compound; space group; case; observed; theory; remark; result
YAuGe; Cmc21; -; -; DFT (r2SCAN); -; "lattice constant a 4.421 Å; cell parameter along the b axis 7.658 Å; c 7.418 Å"
Zn3TeN4; Pmn21; -; -; PET-OMat-S (machine-learned potential); -; formation energy per atom 0.20 eV/atom
Sn3S2Se4; Cm; atomically thin sheet, 2-layer stack; -; PBE+D3(BJ); doubtful; conduction band minimum below the vacuum level 5.12 eV
Ge2BiSb3Te8; Pm; sheet, 1 layer; -; DFT-LDA; doubtful; conduction band minimum below the vacuum level 4.85 eV
PtNiGeSi; Pmn21; (100) slab, thickness t = 5.3 Å; -; DFT (PBE); doubtful: it includes the strain energy of another functional's geometry; surface formation energy 1.50 J m-2
Ti2CN; P4/mmm; neutral N vacancy, 32-atom cell; -; DFT (PBE); -; DOS near EF (about ±0.4 eV) 0.306 states/eV per atom
SrCeO3 (strontium cerate); P3m1; neutral V_Sr, (0001) biaxial strain ε = -1.5% (indexed on the ordered crystal's axes), 45 atoms per cell; -; DFT (PBE); -; "cell spin magnetic moment 2 Bohr magnetons; maximum local spin moment 0.404 Bohr magnetons"
alpha-germanium selenide; Pnma; atomically thin sheet, 3-layer stack; GeSe (Pnma): electron affinity 4.27 eV (ionisation energy less the band gap); LAK; -; conduction band minimum below the vacuum level 3.46 eV
TaNbMo2Se8; Pmm2; -; -; GFN1-xTB (tight binding); doubtful: it relaxed to a cell whose proportions differ from the given one's by over 8%; volume per atom 19.0 Å^3/atom
InAlO3; R32; -; -; DFT (PBEsol); -; effective mass of electrons 0.25 m₀
Mg3Zn2O5; Immm; (010) slab, thickness t = 8.6 Å; -; DFT (PBE); -; "average nearest-neighbor distance ⟨dNN⟩ 2.122 Å; film thickness t from the outermost nuclear positions 6.514 Å; shortest nearest-neighbor distance 2.093 Å"
In2BAs3; Imm2; (100) slab, thickness t = 5.9 Å; -; DFT (r2SCAN); -; conduction band minimum below the vacuum level 4.44 eV
YSc2InN4; I-4m2; neutral Y_In, supercell size: 32 atoms; -; hybrid DFT (HSE06); -; "calculated largest energy gap near the Fermi level 1.647 eV; calculated electronic gap between occupied and empty levels 1.647 eV"
BiInS3; P21/m; (010) slab, thickness t = 3.9 Å; -; DFT (PBEsol); -; surface formation energy 0.28 J m-2
Si3GeAs4O2; P1; -; -; mBJ; -; direction-averaged hole mass mh (harmonic mean) 0.642 m₀
AgBiAsI; R3m; (11-20) slab, thickness t = 8.3 Å; -; DFT (PBEsol); doubtful: the cells may differ in a second way, such as a distortion that only some of them made, so their differences needn't come from the stated change; conduction band minimum below the vacuum level 4.55 eV